Computed values

formula  symmetry  case  functional  result  experimental value
ordered MgS0.6Se0.2Te0.2  Imm2, orthorhombic  1 GPa  DFT-HSE06  theoretical smallest direct gap 2.887 eV  -
CsMg2Hg2As3  Pmmm, orthorhombic  -  HSEsol  theoretical smallest direct gap 0.554 eV  -
wurtzite boron nitride  -  biaxial ε∥ = -0.5%, (11-20) plane  revM11  theoretical smallest direct gap 15.54 eV  BN (hexagonal (layered), P63/mmc): smallest direct gap = 6.42 eV (film, 300 K, photocurrent excitation spectroscopy)
IrTeI  P3m1  -  DFT (LDA)  theoretical smallest direct gap 0.855 eV  -
In3Al3NP5  P3m1  +1.5% uniaxial strain along [1-100]  DFT-HSE06  theoretical smallest direct gap 0.271 eV; strain energy Es 1.864 meV atom⁻¹; uniaxial stress (+ tensile, − compressive) 1.826 GPa  -
BiSb3Te6  R3m, rhombohedral  -  SCAN0  theoretical smallest direct gap 0.967 eV  BiSb3Te6 (alloy, R-3m): band gap = 0.17 eV (FTIR absorption edge)
vacancy-ordered double perovskite rubidium hexachlorostannate(IV)  -  -  r2SCAN+D3(BJ)  theoretical smallest direct gap 2.985 eV  optical gap = 4.42 eV (powder, diffuse reflectance)
rock-salt baria  -  uniaxially strained by +2.4% along [001], zero transverse strain  GLLB-SC  theoretical smallest direct gap 4.618 eV  unstrained BaO (NaCl type, Fm-3m): smallest direct gap = 3.98 eV (single crystal, 2 K, direct gap at X point)
ClF (chlorine monofluoride)  P21/c, monoclinic  6 GPa  EV93  theoretical smallest direct gap 2.297 eV  -
BeZn4S5  R3m  -  DFT-HSE06  theoretical smallest direct gap 3.737 eV  -
SrZnOTe  P63mc, hexagonal  biaxial ε∥ = +1.5%, (10-10) plane  DFT-HSE06  theoretical smallest direct gap 2.691 eV  -
rutile GeO2  P42/mnm  +3% shear strain between [001] and [110]  DFT-r2SCAN  theoretical smallest direct gap 2.506 eV  unstrained GeO2 (rutile, P42/mnm): band gap = 4.68 eV (10 K, optical absorption)
ordered Mg0.2Cd0.4Hg0.4Te  Imm2, orthorhombic  -  r2SCAN50  theoretical smallest direct gap 3.312 eV  -
ordered CsAgSe0.5Te0.5  P4mm, tetragonal  fixed Cs2Na2SeTe cell  HLE17  theoretical smallest direct gap 1.803 eV  -
tilasite (CaMgAsO4F)  -  -  DFT-HSE06  theoretical smallest direct gap 6.317 eV  -
ilmenite cadmium metastannate  -  +0.75% uniaxial strain parallel to [11-20]  DD-r2SCANH  theoretical smallest direct gap 3.788 eV  unstrained CdSnO3 (ilmenite, R-3): band gap = 3.07 eV